Calculated properties

Calculations on Cu₅Ta₃ [P4/mmm] (+2.4% equibiaxial strain in (001)) with r2SCAN meta-GGA yield a volume per atom of 14.1 Å³/atom.
As measured, unstrained TiCdO3 (Pnma) has a band gap of 2.8 eV (powder, diffuse reflectance). Calculations on TiCdO₃ [Pnma] (under uniaxial strain of +1.6% in the [001] direction, other dimensions fixed) with GW (G0W0 from PBE) yield a calculated band gap of 3.51 eV.
Calculations on Al₆Pt₂CaSr [Amm2] with DFT (PBEsol) yield a DOS within ~0.2 eV of EF of 0.438 states/eV per atom.
With DFT (PBEsol), we obtain for Ag₆CaSi₂ [P4/mmm] a DOS within ~0.2 eV of EF of 0.283 states/eV per atom, a stiffness matrix element C11 of 146.5 GPa, a stiffness matrix element C13 of 91.87 GPa and a stiffness matrix element C44 of 53.05 GPa.
With HSE06 hybrid DFT, we obtain for RhRuZrMg [P-42m] a heat of formation of -0.73 eV per atom.
With SevenNet-0 (machine-learned potential), we obtain for SnCd₄STe₂Se₂ [C2/m] a volume per atom of 26.4 Å³/atom.
Calculations on Pb₂IrLiO₆ [R3] with vdW-DF3-opt1 yield a volume per atom of 12.3 Å³/atom.
Calculations on MnLaNP [P4/nmm] (+3% equibiaxial strain in (001), other strain components zero) with DFT (PBEsol) yield a mean nearest-neighbour distance of 2.065 Å, a shortest La nearest-neighbour distance of 2.498 Å and a maximum distance from La to its first-shell neighbors of 2.751 Å.
Calculations on Cu₃Ni₃Hf₂ [R32] with DFT-LDA yield a DOS within ~0.2 eV of EF of 0.444 states/eV per atom.
With SG4, we obtain for Ba3SiS [Imma] a bulk modulus B of 29 GPa.
Calculations on hemusite (MoSnCu₆S₈) with r2SCAN meta-GGA yield a me* of 0.22 m0.
Calculations on WSr₃O₆ [Fm-3m] (under 3 GPa) with r2SCAN meta-GGA yield a me* of 0.80 m0.